Calculated properties

## Eu5Sn2As6 (space group Pbam)
PBE+U results
magnetic moment per atom: 2.69 μB/atom

## Ni4TiSiO8 (space group F-43m), +1.6% uniaxial strain along [001], other dimensions held
DFT-PBEsol results
magnetic moment per atom: 0.57 μB/atom

## Cr₄LuSi₈ (space group I4/mmm)
DFT-PBE results
magnetic moment per atom: 0.00 μB/atom

## 2H-barium manganite (space group P6₃/mmc)
hybrid DFT (HSE06) results
magnetic moment per atom: 0.60 μB/atom

## Al₄CoO₇ (space group C2/c)
PBE+U results
magnetic moment per atom: 0.25 μB/atom

## ordered Ba₀.₅Ca₀.₅RuO₃ (space group Imm2)
DFT-PBE results
magnetic moment per atom: 0.39 μB/atom

## Mn₂O₄Ru (space group Cmce)
PBE+U results
magnetic moment per atom: 0.00 μB/atom

## Sr2MnVO6 (space group P4/mmm)
DFT-PBEsol results
magnetic moment per atom: 0.30 μB/atom

## CrN₂Ti (space group P4/mmm), +2.4% (110) biaxial strain, out-of-plane dimension fixed
DFT (LDA) results
magnetic moment per atom: 0.59 μB/atom

## YCrSnO5 (space group P-1)
PBE+U results
magnetic moment per atom: 0.00 μB/atom

## CrHfN₄Ti₂ (space group Pmmm), biaxial ε_∥ = -2%, (001) plane
DFT-PBE results
magnetic moment per atom: 0.21 μB/atom

## Cr3Fe9O16 (space group Pmm2)
DFT (r2SCAN) results
magnetic moment per atom: 0.03 μB/atom

## Fe₃Ni₈Pt (space group Pmmm), +3% (100) biaxial strain, out-of-plane dimension fixed
DFT-PBEsol results
magnetic moment per atom: 1.19 μB/atom

## cubic cobalt diselenide
DFT-PBEsol results
magnetic moment per atom: 0.01 μB/atom

## CoFeNi (space group I4mm), biaxial ε_∥ = +1%, (100) plane
DFT-PBE results
magnetic moment per atom: 1.66 μB/atom
experimental value: unstrained Fe0.3333Co0.3333Ni0.3333 (alloy, Fm-3m): saturation moment per atom 1.7 μB (5 K, SQUID magnetometry)

## Na2Ti3CrO9 (space group C2/m)
PBE+U results
magnetic moment per atom: 0.13 μB/atom

## cobalt blue (CoAl₂O₄)
optB88-vdW results
remark: not the ground state
magnetic moment per atom: 0.43 μB/atom

## ReS₄W (space group P-6m2)
DFT-PBE results
magnetic moment per atom: 0.09 μB/atom

## VS2, sheet, +3% biaxial strain in its plane
DFT-PBE results
magnetic moment per atom: 0.33 μB/atom

## AsCoCr (space group P-62m)
DFT (LDA) results
remark: not the ground state
magnetic moment per atom: 0.95 μB/atom

## Cr2S3 (space group R-3), on the lattice of Cr2Se3
DFT-PBEsol results
magnetic moment per atom: 1.20 μB/atom

## samarium monosulfide (space group Fm-3m), +1% strain applied along the [110] axis
WC results
magnetic moment per atom: 2.92 μB/atom

## C14 Mn₂Ta
DFT-PBE results
remark: doubtful
magnetic moment per atom: 0.00 μB/atom

## AgGdHgPt (space group F-43m)
DFT (r2SCAN) results
magnetic moment per atom: 1.83 μB/atom